Formula & Symmetry & System & Functional & Remark & Result & expt. \\
\hline
As$_{2}$BaCo$_{2}$ & I4/mmm, tetragonal & - & r²SCAN+rVV10 & - & net spin moment 0.15 Bohr magnetons per atom & - \\
delta3-molybdenum mononitride & - & oxygen-for-nitrogen substitution (site 2 of 2), 1 of 16 replaced & PBEsol & - & cell length a 5.670 angstrom; cell length c 5.641 angstrom; mean dopant-site bond length (CN = 6) 2.221 angstrom; lattice volume change on a per-atom basis 0.203 % & - \\
As$_{5}$Ga$_{4}$In(100) & I$\bar{4}$, tetragonal & 13.7 Å slab & LDA & - & calculated energy gap 0.74 eV & Ga0.8In0.2As (alloy, F-43m): band gap = 1.13 eV (film, 300 K, direct; epitaxial single crystal on (100) GaAs, n = 1e17-1e18 cm-3, electroreflectance) \\
HfPtSi$_{2}$ & Pmn2$_{1}$, orthorhombic & - & LAK & - & electronic density of states near the Fermi level (within about 0.4 eV) 0.315 states/eV per atom & - \\
Ca$_{2}$Cu$_{3}$O$_{6}$Sr & P2/m, monoclinic & fluorine-for-oxygen substitution (site 1 of 2), 1 of 12 replaced & SevenNet-l3i5 (machine-learned potential) & - & substitution energy -1.49 eV & - \\
GeNi$_{2}$Si & P2$_{1}$/m, monoclinic & - & SevenNet-0 (machine-learned potential) & - & average volume per atom 12.9 Å³ per atom & - \\
CdS$_{2}$Zn & P3m1, trigonal & - & PBE & - & cell length a 4.008 angstrom; cell length c 6.630 angstrom & - \\
ClCs$_{3}$O & Pnma, orthorhombic & - & PBE & - & cell length a 9.856 angstrom; lattice constant b 4.495 angstrom; cell length c 16.63 angstrom; density 4.058 g/cc; mean nearest-neighbour distance 2.996 angstrom; minimum interatomic distance 2.712 angstrom & a = 9.443, b = 4.452, c = 16.32 Å (diffraction, on the paper's own axes) \\
AlInSSe & - & 2D slab & r²SCAN & - & cell length a 3.811 angstrom; mean nearest-neighbour distance 2.489 angstrom; vertical distance between the top and bottom atoms 5.003 angstrom; mean separation ⟨d⟩ between aluminum and its 4 closest neighbors 2.519 angstrom & - \\
Mo$_{2}$NbW(010) & Cmm2, orthorhombic & 9.1 Å slab & PBE & - & electronic density of states near the Fermi level (within about 0.2 eV) 0.811 states/eV per atom & - \\
AsGaIn$_{2}$P$_{2}$(010) & Cc, monoclinic & 12.3 Å slab & LDA & doubtful: it includes the strain energy of another functional's geometry & specific surface energy 0.80 J/m² & - \\
2H-tin disulfide & P$\bar{3}$m1, trigonal & 2D slab, 2-layer & LDA & - & ionization energy 6.89 eV & SnS2 (P-3m1): ionisation energy = 6.54 eV \\
defect stannite zinc indium selenide(101) & - & 10.2 Å slab & HSE06@PBE & - & ionization energy 6.40 eV & - \\
BaF$_{4}$Sr & P4/mmm, tetragonal & - & PBEsol & - & average volume per atom 17.6 Å³ per atom & - \\
InGaN2 & P3m1 & P substituting for N (next to 1 Ga and 3 In), 1 in 18 & PBEsol & - & calculated max. energy gap near E$_{F}$ 0.396 eV; calculated energy of the lowest unoccupied state relative to the highest occupied state 0.000 eV & In0.5Ga0.5N (alloy, wurtzite, P63mc): band gap = 1.75 eV (film, 295 K, optical absorption) \\
N$_{4}$Si$_{2}$Zr & P2$_{1}$/m, monoclinic & - & PET-OMAD-S (machine-learned potential) & - & average volume per atom 12.4 Å³ per atom & - \\
TaMoSe2S2 & - & sheet & r²SCAN & - & electronic density of states near the Fermi level (within about 0.4 eV) 0.464 states/eV per atom; enthalpy of mixing from the two-dimensional end members TaMoSe$_{4}$ and TaMoS$_{4}$ of the same structure type -3.844 meV atom⁻¹ & - \\
Li3Al2GaO6 & C2/m & - & PBEsol & - & formation energy per atom -2.57 eV atom⁻¹ & - \\
zinc-blende SiGe & F-43m & (110) surface, 9.9 Å film, hydrogen-capped & r²SCAN & - & calculated min. direct gap 1.349 eV & - \\
CoNi$_{2}$RuSi$_{8}$ & P2/m, monoclinic & copper-for-nickel substitution (site 2 of 2), 1 of 4 replaced & PBE & - & cell length a 6.767 angstrom; lattice constant b 3.866 angstrom; cell length c 6.747 angstrom; mean dopant-site bond length (CN = 8) 2.426 angstrom; lattice volume change on a per-atom basis 1.366 % & - \\
PbFCl-type zirconium oxysulfide(100) & - & 5.4 Å slab & PBE & - & specific surface energy 0.85 J/m² & - \\
BrIIn$_{2}$(010) & Amm2, orthorhombic & 4.6 Å slab & LDA & - & calculated min. direct gap 1.815 eV & - \\
TiCrAlC & P-3m1 & (10-10) surface, 5.1 Å film & PBE & doubtful & electron work function 4.32 eV & - \\
monoclinic lanthanum niobate(010) & - & 11.4 Å slab & PBEsol & - & specific surface energy 1.00 J/m² & - \\